Computed values

Crystal & Symmetry & Case & lab value & Theory & V/N [Å³ per atom] \\
\hline
BiNaO$_{6}$Sc$_{2}$ & R3 & under 16 GPa & - & optPBE-vdW & 11.8 \\
gamma-molybdenum monocarbide & P$\bar{6}$m2 & (0001)-plane biaxial strain: +1% & - & PET-OMAD-S (machine-learned potential) & 10.3 \\
A15 Ta3Si & Pm-3n & - & - & AM05 & 16.2 \\
AlC$_{2}$STi$_{4}$ & P$\bar{6}$m2 & - & - & GGA-PBEsol & 12.9 \\
ordered In$_{0.5}$Ga$_{0.5}$As$_{0.75}$Sb$_{0.25}$ & P3m1 & (0001)-plane biaxial strain: +1% & - & LDA & 26.7 \\
BaP$_{3}$ & C2/m & - & - & GGA-PBEsol & 23.8 \\
BaO$_{4}$Ra$_{3}$ & Cmmm & - & - & r²SCAN & 23.0 \\
Cu5In & P2/m & - & - & HSE06 & 13.5 \\
L21 InPd$_{2}$Zr & - & - & - & revTPSS & 17.5 \\
A15 V3Ge & Pm-3n & +2.4% uniaxial strain along [110] & unstrained V3Ge (Pm-3n): volume = 13.55 Å³/atom (diffraction) & SevenNet-0 (machine-learned potential) & 13.6 \\
AuCa$_{2}$Pt & Amm2 & - & - & r²SCAN & 23.9 \\
CSi$_{13}$ & I$\bar{4}$m2 & - & - & LDA & 18.0 \\
Hf$_{4}$PdZn & Cmmm & - & - & HISS & 19.7 \\
Al2Ga2GeSb2Te & C2 & - & - & MACE-MPA-0 (machine-learned potential) & 28.6 \\
ordered Cs$_{0.5}$Rb$_{0.5}$H$_{2}$N & Pm & - & - & PET-MAD-S 1.6+D3(BJ) (machine-learned potential) & 15.9 \\
Hf$_{2}$RuZn & P4/mmm & - & - & optB88-vdW & 17.4 \\
ordered Mo$_{0.5}$W$_{0.5}$O$_{3}$ & P4/n & - & - & MACE-MPA-0 (machine-learned potential) & 14.4 \\
BrCs$_{6}$H$_{4}$I & C2/m & - & - & HSE06 & 40.0 \\
CoPtW & Imm2 & - & - & HSE06 & 13.5 \\
MoP & P-6m2 & +1.5% biaxial strain in the (11-20) plane & unstrained MoP (P-6m2): volume = 14.35 Å³/atom (diffraction) & PET-OMat-S (machine-learned potential) & 14.8 \\
PtTa & Cmcm & (010)-plane biaxial strain: -3% & - & EAM (force field) & 16.6 \\
Mo$_{2}$Rh$_{3}$RuSi$_{2}$ & I4mm & - & - & MS-PBEl & 13.5 \\
CsYTe2 & P-3m1 & - & - & GGA-PBEsol & 38.3 \\
BiLu$_{2}$O$_{8}$Sb & C2 & - & - & SevenNet-l3i5 (machine-learned potential) & 12.6 \\
ordered Ba$_{0.5}$Sr$_{0.5}$AlGaO$_{4}$ & P$\bar{3}$ & - & - & rMS-RPBEl & 14.6 \\
Ba$_{2}$N$_{2}$Ni & Fmmm & - & - & r²SCAN & 21.5 \\
manganese hexafluorotitanate & Fm$\bar{3}$m & +2% [111] uniaxial strain & - & MS-B86bl & 16.3 \\
Hf$_{2}$SSe$_{5}$Ti & Cm & under 6 GPa & - & r2SCAN+D3(BJ) & 21.0 \\
barium titanium sulfide & R$\bar{3}$c & - & BaTiS3 (P63/mmc): volume = 22.92 Å³/atom (diffraction) & LDA & 21.1 \\
NiAu2Ga & Pmmm & - & - & HSE06 & 15.2 \\
CS$_{14}$ & R$\bar{3}$m & under 3 GPa & CS14 (R-3m) at ambient pressure: volume = 25.30 Å³/atom (diffraction) & r2SCAN+D4 & 21.9 \\
CaNi$_{2}$Zn$_{2}$ & I4/mmm & - & - & r²SCAN & 16.1 \\